DFT results

MS1 predicts that Cs₂PdH₆ (space group No. 225) has a calculated band gap of 4.04 eV.

GGA-PBEsol gives Ag₂CuMg (space group No. 25) a lowest optical phonon at the zone centre (negative if imaginary) of 105.5 cm⁻¹.

DD-PBE0 gives Cu2InScO4 (space group P2/m) a calculated smallest direct gap of 3.088 eV.

r2SCAN+rVV10 gives Sc₃Pb₂ (space group No. 166) a density of states within about 0.2 eV of the Fermi level of 1.148 states/eV per atom.

GGA-PBEsol predicts that γ-CsPbI₃ (space group No. 62) ((001) biaxial strain, ε = +0.5%) (remark: without LO-TO splitting) has a highest zone-center phonon of 115 cm-1.

GAM gives Ba2Ca2Au4As3P (space group Cm) a volume of 26.1 Å³/atom.

M06-SX predicts that In₄PAsSb₂ (space group No. 82) has a calculated band gap of 0.56 eV.

vdW-DF3-opt2 gives ZnHgTi₂O₆ (space group No. 146) a hole mass (harmonic mean over directions) of 1.480 m_e and a highest zone-centre vibration of the computed cell of 668.8 cm⁻¹.

GGA-PBEsol predicts that CsYHgF6 (space group P312) (+2% uniaxial strain along [0001], other dimensions held) has a lowest optical phonon at the zone centre (negative if imaginary) of 48.44 cm⁻¹, a mean electronic relative permittivity of 2.183, a long-wavelength refractive index (mean over directions) of 1.477 and a birefringence (extraordinary less ordinary index) of -0.084.

HSE predicts that ScNi₃B₂ (space group No. 191) has a calculated band gap of 0.00 eV.

HSE03 predicts that NiAs-type SnCu (remark: doubtful: the k-mesh, or the interpolation on it, may be too coarse) has a density of states within about 0.2 eV of the Fermi level of 0.278 states/eV per atom and a mean Fermi velocity of 12.92 10⁵ m/s.

PET-MAD-S 1.6 (machine-learned potential) gives Hf₂ZrRh₆Ga₃ (space group No. 71) a bulk modulus of 183 GPa.

r²SCAN predicts that NiZrO₃ (space group No. 148) ((101̄0) biaxial strain, ε = +1%) (remark: without LO-TO splitting) has a highest zone-center phonon of 655 cm-1.

LDA (VWN) predicts that TaNb₂Au₆ (space group No. 166) (P = 8 GPa) has a calculated band gap of 0.00 eV.

HSE gives CsIBr2 (space group R-3m) a formation energy of -1.12 eV/atom.

GGA-PBEsol predicts that Al₃PAsSb (space group No. 156) has a calculated band gap of 0.41 eV.

GGA-PBEsol predicts that Ni2Al3 (space group I4/mmm) has a lowest optical phonon at the zone centre (negative if imaginary) of 146.4 cm⁻¹.

r²SCAN predicts that AlSiP (space group R3m) (+0.75% biaxial strain in the (11-20) plane) has an energy relative to the unstrained cell of 1.414 meV/atom and a mean in-plane stress, positive in tension of 1.475 GPa.

PET-OMat-S (machine-learned potential) gives La₂HfN (space group No. 71) a formation energy of -0.70 eV/atom.

GGA-PBEsol predicts that C49 TiSi2 (space group Cmcm) (+3% uniaxial strain along [001]) has a volume of 14.1 Å³/atom. As measured, unstrained TiSi2 (Fddd) has a volume of 14.14 Å³/atom (diffraction).

HSE gives CuGa₃As₂Se₂ (space group No. 115) (P = 1.5 GPa) a lattice constant a of 3.963 Å, a lattice constant c of 11.26 Å, a density of 5.452 g/cm³, a mean distance to the nearest neighbour of 2.424 Å, a shortest distance from Ga to its first shell of neighbours of 2.430 Å and a longest distance from Ga to its first shell of neighbours of 2.443 Å.

TM gives Ti4N5 (space group I4/m) a volume of 10.2 Å³/atom.

HSE06+D3(BJ) gives monoclinic SiAs (space group C2/m) (at 3 GPa) a calculated band gap of 0.73 eV. In experiments on SiAs (C2/m) at ambient pressure, the band gap is 1.45 eV (powder, diffuse reflectance).

GGA-PBEsol gives Sr₂Ag (space group No. 139) (fixed Ba₂Ag cell) a mean Fermi velocity of 3.948 10⁵ m/s, a Drude plasma energy (mean over directions) of 3.997 eV, a Drude plasma energy (in the basal plane) of 3.881 eV, a Drude plasma energy (along c) of 4.221 eV, a resistivity times mean free path, ρλ (mean over directions) of 16.60 10⁻¹⁶ Ω m² and a resistivity times mean free path, ρλ (in the basal plane) of 16.88 10⁻¹⁶ Ω m².

r²SCAN predicts that In₇As₂Sb₅ (space group No. 160) has a lowest optical phonon at the zone centre (negative if imaginary) of 21.36 cm⁻¹.

BEEF-vdW predicts that Sn6SiC (space group P3m1) (+1.5% biaxial strain in the (0001) plane) has a volume of 30.6 Å³/atom.

r²SCAN gives Zr₂N₂Te (space group No. 194) (P = 15 GPa) a volume of 15.3 Å³/atom.

r²SCAN predicts that In3AlSbP3 (space group Pmm2) has a lowest optical phonon at the zone centre (negative if imaginary) of 62.67 cm⁻¹.

EAM (force field) gives Zr₄PtAg (space group No. 123) a volume of 21.2 Å³/atom.

HSE gives NbTiMo₄ (space group No. 65) a lowest optical phonon at the zone centre (negative if imaginary) of 197.2 cm⁻¹.

MGGAC gives KMg4As3 (space group P4/mmm) an electron effective mass of 0.41 m_e.

DFT-LDA predicts that Be₂HgZn₃O₆ (space group No. 156) has a calculated band gap of 0.00 eV.